compound; space group; system; experimental value; functional; remark; result
Ba2AgO4; I4/mmm, no. 139; -; -; DFT-PBEsol; -; lowest zone-center optical phonon frequency (negative if imaginary) 87.49 1/cm
Y2CBr2; R-3m, no. 166; -; -; HSE06+D3; -; electron effective mass m* 0.54 m_e
TaV2N; C2/m, no. 12; (010) facet, 4.4 Å thick; -; PET-OMat-S (machine-learned potential); -; surface formation energy 2.16 J m-2
InGaAl6P4As4; Imm2, no. 44; -; -; DFT-PBEsol; -; V/N 22.2 A^3/atom
Ba10Bi4O3; I4/mmm, no. 139; In(Bi) center (9-fold site), 1 in every 8 substituted; -; r2SCAN+SOC; -; density of states within about 0.4 eV of the Fermi energy 0.389 states/eV per atom
Mg3Pb3P2TeO14; P321, no. 150; Sb(P) center, 1 in every 4 substituted; undoped Mg3Pb3P2TeO14 (trigonal, P321): band gap 4.96 eV; DFT-HSE06; -; "theoretical largest gap near EF 4.240 eV; theoretical energy gap between occupied and unoccupied states 4.240 eV"
LaNi3GaB; P-31m; neutral Ni-on-Ga antisite, 36-atom cell; -; DFT-HSE06; -; density of states within about 0.4 eV of the Fermi energy 0.426 states/eV per atom
NbSn3S8; -; two-dimensional structure; -; DFT-r2SCAN; -; WF 5.81 eV
La2PdSi3; P6/mmm, no. 191; neutral La(i) center, relative to the pure elements, supercell of 24 atoms; -; PET-MAD-S 1.6 (machine-learned potential); -; ΔEf 3.87 eV
MgCoO3; R-3, no. 148; -; -; vdW-DF-C09; -; largest on-site spin moment 0.715 μB
Zr4Zn2S; C2/m, no. 12; (010) facet, 9.4 Å thick; -; DFT-r2SCAN; -; density of states within about 0.2 eV of the Fermi energy 0.968 states/eV per atom
CuGePS; R3m; (11-20) surface, 9.3 Å film; -; DFT-r2SCAN; -; ionization potential 5.13 eV
α-germanium nitride; -; -; Ge3N4 (phase not stated): formation enthalpy -63 kJ/mol; DFT-r2SCAN; -; formation enthalpy -0.16 eV atom⁻¹
Pt2AuZn6; C2/m; (010) surface, 3.8 Å film; -; HSE12s; -; WF 3.96 eV
ordered Sr1.5Ca0.5Zn; P4/mmm, no. 123; (110) facet, 8.2 Å thick; -; PET-OMat-S (machine-learned potential); -; surface formation energy 0.40 J m-2
B1 zirconium nitride; -; -; band gap 0 eV (a metal, no gap); DFT (LDA); -; theoretical band gap Eg 0.00 eV
CuAuSn; I4/mmm, no. 139; Li(Cu) center, 1 in every 10 substituted; -; r2SCAN+SOC; -; density of states within about 0.4 eV of the Fermi energy 0.290 states/eV per atom
Zr6AuBi2; P31m; -; -; HISS; -; density of states within about 0.4 eV of the Fermi energy 0.485 states/eV per atom
MoAl5; P6322; -; -; DFT (LDA); -; density of states within about 0.4 eV of the Fermi energy 0.196 states/eV per atom
Sc8Se3S4; C2/m, no. 12; P(S) center (site 3 of 3), 1 in every 8 substituted; -; GAM; -; density of states within about 0.4 eV of the Fermi energy 0.529 states/eV per atom
Ag2ZnSiO4; Pc; Ru substituting for Ag (site 2 of 2), 25% Ru; -; DFT-PBEsol; -; "net magnetic moment of the simulation cell (spin only) 3 μB; largest on-site spin moment 1.724 μB"
SrInP; Pnma, no. 62; (100) facet, 11.1 Å thick; -; DFT-PBEsol; -; WF 3.94 eV
gadolinium disulfide; P2_1/c, no. 14; (001) facet, 15.5 Å thick; -; HISS; -; theoretical band gap Eg 1.93 eV
Au4CuInSn6; R3, no. 146; neutral v(Au) center (site 4 of 4), relative to the pure elements, supercell of 24 atoms; -; DFT-HSE06; doubtful: it includes the strain energy of another functional's geometry; ΔEf 0.74 eV